First-principles data

Calculations on AuCuAg in I4mm with PBEsol yield a DOS within ~0.2 eV of E<sub>F</sub> of 0.298 states/eV per atom. With LDA, we obtain for GeMoS2Se2 in Cm (on the lattice of SnMoS2Se2) a DOS within ~0.2 eV of E<sub>F</sub> of 0.459 states/eV per atom. Calculations on Si<sub>2</sub>GeSn in P3m1 (uniaxial [11-20] strain of +1.6%, laterally clamped) with PBEsol yield a DOS within ~0.2 eV of E<sub>F</sub> of 0.063 states/eV per atom, an elastic strain energy of 2.167 meV per atom and a uniaxial tensile stress (negative in compression) of 1.932 GPa. Calculations on tetragonal rutile vanadium dioxide ((001) plane strained biaxially by -1.2%) with WC yield a DOS within ~0.2 eV of E<sub>F</sub> of 0.504 states/eV per atom, a DOS spin polarization near E<sub>F</sub> of 98.86 % and a largest local magnetic moment (spin contribution) of 1.036 μ_B. Calculations on TiWC2 in R-3m with rev-vdW-DF2 yield a DOS within ~0.2 eV of E<sub>F</sub> of 0.353 states/eV per atom. With PBE, we obtain for Al<sub>2</sub>CaGe<sub>2</sub> in P-3m1 a DOS within ~0.2 eV of E<sub>F</sub> of 0.112 states/eV per atom. With r2SCAN, we obtain for FeOsSb<sub>3</sub>As in Pm (+3% uniaxial deformation along [010]) a DOS within ~0.2 eV of E<sub>F</sub> of 0.199 states/eV per atom. With PBE+D3(BJ), we obtain for NaAlSi in P4/nmm (remark: doubtful) a DOS within ~0.2 eV of E<sub>F</sub> of 0.133 states/eV per atom. With PBE, we obtain for Ta3WVC5 in Imm2 a DOS within ~0.2 eV of E<sub>F</sub> of 0.447 states/eV per atom. With PBEsol, we obtain for thorium hexaboride (ThB<sub>6</sub>) in Pm-3m ((001) plane strained biaxially by -1.6%) a DOS within ~0.2 eV of E<sub>F</sub> of 0.215 states/eV per atom, an elastic strain energy of 9.126 meV per atom and a ⟨σ<sub>∥</sub>⟩ (tension positive) of -9.754 GPa. With PBE, we obtain for Au<sub>4</sub>LaLiGe<sub>4</sub> in P4mm a DOS within ~0.2 eV of E<sub>F</sub> of 0.419 states/eV per atom. Calculations on NiPtCo<sub>2</sub> in Cmmm (-0.75% uniaxial deformation along [001]) with PBEsol yield a DOS within ~0.2 eV of E<sub>F</sub> of 1.093 states/eV per atom, a mean Fermi speed of 3.237 10⁵ m/s, a DOS spin polarization near E<sub>F</sub> of -66.61 %, a largest local magnetic moment (spin contribution) of 1.686 μ_B, an elastic strain energy of 0.794 meV per atom and a uniaxial tensile stress (negative in compression) of -2.989 GPa. With PBEsol, we obtain for Ru<sub>2</sub>PbSrO<sub>6</sub> in I-42m ((110) plane strained biaxially by -1%) a DOS within ~0.2 eV of E<sub>F</sub> of 0.600 states/eV per atom, a DOS spin polarization near E<sub>F</sub> of -23.20 %, a largest local magnetic moment (spin contribution) of 0.738 μ_B, an elastic strain energy of 2.676 meV per atom and a ⟨σ<sub>∥</sub>⟩ (tension positive) of -3.241 GPa. With PBEsol, we obtain for titanium (Ti) in Fm-3m a DOS within ~0.2 eV of E<sub>F</sub> of 1.642 states/eV per atom, a mean Fermi speed of 3.571 10⁵ m/s, a modulus of rigidity (Hill average) of 37.21 GPa, a Young's modulus E in the Hill approximation of 100.7 GPa, a C11 of 139.1 GPa and a C12 of 101.8 GPa. Experiment gives Ti (P63/mmc) a shear modulus of 43.4 GPa (single crystal, Hill average of measured single-crystal constants) and a Young's modulus of 110 GPa (approximate). Calculations on Ti<sub>2</sub>CO in R-3m ((11-20) plane strained biaxially by -2%) with LAK yield a DOS within ~0.2 eV of E<sub>F</sub> of 0.373 states/eV per atom. Calculations on TaSiC2 in P63mc (+0.75% biaxial strain in the (0001) plane) with PBEsol yield a DOS within ~0.2 eV of E<sub>F</sub> of 0.349 states/eV per atom, an elastic strain energy of 1.382 meV per atom and a ⟨σ<sub>∥</sub>⟩ (tension positive) of 3.099 GPa.